First-principles data

DFT-PBEsol run on BGaN4Y2 [No. 156] finished: mean atomic volume = 13 Å³/atom
MACE-MPA-0 (machine-learned potential) run on Cd2PtZn [No. 123], -3.6% biaxial strain in the (001) plane finished: mean atomic volume = 18 Å³/atom
MACE-MPA-0 (machine-learned potential) run on O2V [No. 225] finished: mean atomic volume = 9 Å³/atom; vs measured: O2V (P21/c): volume 9.79 Å³/atom (diffraction)
GFN1-xTB (tight binding) run on CoAuNi2Si4 [Pm], -2% biaxial strain in the (001) plane (remark: doubtful: it relaxed to a cell whose proportions differ from the given one's by over 8%) finished: mean atomic volume = 14 Å³/atom
MACE-MPA-0 (machine-learned potential) run on Cr3P [No. 82], +0.5% biaxial strain in the (001) plane (remark: doubtful) finished: mean atomic volume = 11 Å³/atom
DFT-r2SCAN run on In2NP [No. 160] finished: mean atomic volume = 20 Å³/atom
DFT-PBE run on BInP2 [No. 160] finished: mean atomic volume = 18 Å³/atom
DFT-PBE run on Ni, no spin finished: mean atomic volume = 11 Å³/atom; vs measured: Ni (Fm-3m): volume 10.94 Å³/atom (293 K, diffraction)